DFT results

We ran PBEsol on chalcopyrite lithium indium diselenide (No. 122) and found that its theoretical smallest direct gap is 1.595 eV. Measurements on LiInSe2 (Pna21) find a band gap of 2.83 eV (298 K).
When Pb4MgSe5 (No. 160) is calculated with rev-vdW-DF2 (remark: doubtful: the cell isn't fully relaxed), the theoretical smallest direct gap is 1.034 eV.
We ran PBEsol on Al2Te5 (No. 87) (keeping the In2Te5 lattice) and found that its theoretical smallest direct gap is 1.455 eV.
We ran LDA on gallium phosphate (No. 82) and found that its theoretical smallest direct gap is 5.253 eV. Experimentally, GaPO4 (P3121) has a band gap of 7.1 eV.
When AgCNS (No. 160) (ε = +1.5% along [1-100], all other strain components zero) is calculated with DSH, the theoretical smallest direct gap is 5.299 eV.
When Sb2Se2Te (No. 166) (ε_[0001] = -2%, uniaxial) is calculated with rev-vdW-DF2 (remark: doubtful: the gap is so narrow that the bands may be crossed or inverted), the theoretical smallest direct gap is 0.099 eV.
When Li2Al2Se3Te (C2) is calculated with HSE06, the theoretical smallest direct gap is 3.525 eV.
When Sn2NaAgF6 (No. 146) is calculated with HSE06, the theoretical smallest direct gap is 4.422 eV.